| formula | space group | case | measured | functional | remark | result |
|---|---|---|---|---|---|---|
| LiNbO3-type lithium tantalate | - | (11$\bar{2}$0) slab, 10.3 Å film | - | GGA-PBEsol | - | electron affinity 3.37 eV |
| HfTe$_{2}$ (hafnium ditelluride) | No. 164 | nanosheet, 2 layers | - | PBE+D3(BJ) | - | D(E) averaged from about 0.2 eV below to about 0.2 eV above E$_{F}$ 0.273 states/eV per atom |
| rutile tin dioxide | - | (100) slab, 4.8 Å film | bulk SnO2 (P42/mnm): band gap 3.5 eV (approximate) | LDA | - | computed band gap E$_{g}$ 1.67 eV |
| MgAlPO$_{5}$ | No. 14 | - | - | MACE-MPA-0 (machine-learned potential) | - | V/N 12.8 A^3/atom |
| HfNCl | Pmmn | sheet, 2 layers | bulk HfNCl (R-3m): smallest direct gap 4.0 eV (powder, optical spectroscopy) | GGA-PBE | - | computed direct band gap 2.224 eV |
| TiSi (titanium monosilicide) | No. 65 | (100) slab, 3.6 Å film | - | GGA-PBEsol | doubtful: it includes the strain energy of another functional's geometry | specific surface energy 1.74 J m⁻² |
| BiSb3Se2Te4 | - | Ge substituting for Sb (site 1 of 3) in a sheet, 1 in 6 | - | GGA-PBEsol | - | work function Φ 5.08 eV |
| Ga$_{3}$Al$_{2}$PAs$_{4}$ | No. 8 | - | - | GGA-PBE | - | harmonic average of the effective mass of holes over crystal directions 0.149 m_e |
| zinc-blende gallium antimonide | - | (110) slab, 6.6 Å film | bulk GaSb (F-43m): band gap 0.67 eV (298 K) | r²SCAN | - | computed direct band gap 0.715 eV |
| In$_{4}$AlP$_{2}$As$_{3}$ | No. 119 | (100) slab, 6.3 Å film | - | r2SCAN+D3(BJ) | - | electron affinity 4.64 eV |
| ScInAl$_{2}$O$_{6}$ | No. 146 | neutral antisite In on the Al sublattice (site 1 of 2), 40-atom cell, from the pure elements | - | AM05 | doubtful: it includes the strain energy of another functional's geometry | E$_{f}$ 4.21 eV |
| Ni | Fm-3m | (110) surface, 3.7 Å film | Ni (Fm-3m): mean surface energy 1.82 J/m² | GGA-PBE | - | specific surface energy 2.23 J m⁻² |